Computed values

aragonite CaCO3 (space group Pnma)
functional: r2SCAN
average volume per atom: 11 Å³/atom
experiment: volume = 12.52 Å³/atom (diffraction)